Computed values

When orthorhombic Ru₃Mn₃NbTa₂Ti₃ [Cmm2] is calculated with r2SCAN+rVV10, the volume is 14 Å³ per atom.
We ran HSE06 on orthorhombic InCd₃Rh₂ [Fmmm] and found that its volume is 21 Å³ per atom.
When cubic NiAgP [F4̄3m] is calculated with PBEsol, the volume is 15 Å³ per atom.
We ran PET-MAD-S 1.6 (machine-learned potential) on rutile SnO₂ and found that its volume is 12 Å³ per atom. Measurements on it find a volume of 11.91 Å³/atom (diffraction).